Computed values

When Ni22InB6 (F-43m) is calculated with GGA-PBE, the cell volume per atom is 9.9 Å³ per atom.

When MoTaCSi (R3m) is calculated with r²SCAN, the mass density is 9.707 g cm⁻³, the average nearest-neighbor distance ⟨dNN⟩ is 2.275 Å, the unit-cell parameter a is 3.105 Å, the c lattice constant is 19.48 Å and the average distance from the Mo site to its 3 nearest neighbors is 2.107 Å.

In the lab, unstrained MnTe (NiAs type, P63/mmc) shows an ordered moment of 5 μB (for Mn). We ran GGA-PBE on α-MnTe (P63/mmc) (-2% biaxial strain in the (0001) plane) and found that its average band velocity magnitude at EF is 3.302 10⁵ m/s, its largest local spin magnetic moment μ_spin is 3.811 μ_B and its mean in-plane stress σ∥ (positive = tensile) is -1.511 GPa.

We ran HSEsol on Ni3SeO6 (R3) (remark: not the ground state) and found that its net magnetic moment μ is 0.60 μB/atom.

When InB2As3 (P-6m2) is calculated with optB86b-vdW, the electronic DOS in a window of about ±0.4 eV centered on the Fermi energy is 0.298 states/eV per atom.

When Ti4AlSi3 (Pm) (-2.4% biaxial strain in the (010) plane, other dimensions held) is calculated with LAK, the electronic DOS in a window of about ±0.2 eV centered on the Fermi energy is 0.479 states/eV per atom.

We ran WC on cubic LaAlO3 (Pm-3m) (+2.25% shear strain between [001] and [110]) and found that its me* is 0.52 mₑ.

Measurements on FeB (Pnma) find an ordered moment of 1.1 μB (for Fe, 4 K, magnetisation). When β-FeB (Pnma) (ferromagnetic order) is calculated with LDA, the electronic DOS in a window of about ±0.2 eV centered on the Fermi energy is 0.801 states/eV per atom, the spin polarisation near the Fermi level is -76.57 % and the largest local spin magnetic moment μ_spin is 1.121 μ_B.

We ran GGA-PBEsol on a sheet of CaCl2 (+1.5% uniaxial strain in its plane, at right angles to a shortest lattice vector) and found that its conduction band minimum below the vacuum level is 2.41 eV.

When Ge (Fd-3m) is measured, the volume is 22.63 Å³/atom (diffraction). When hexagonal-diamond Ge (P6_3/mmc) is calculated with PET-MAD-S 1.6 (machine-learned potential), the cell volume per atom is 23.0 Å³ per atom.

When SiGe (Imm2) is calculated with GGA-PBE, the cell volume per atom is 23.4 Å³ per atom.

We ran GGA-PBEsol on Zr2CN (P4/mmm) and found that its cell volume per atom is 12.3 Å³ per atom.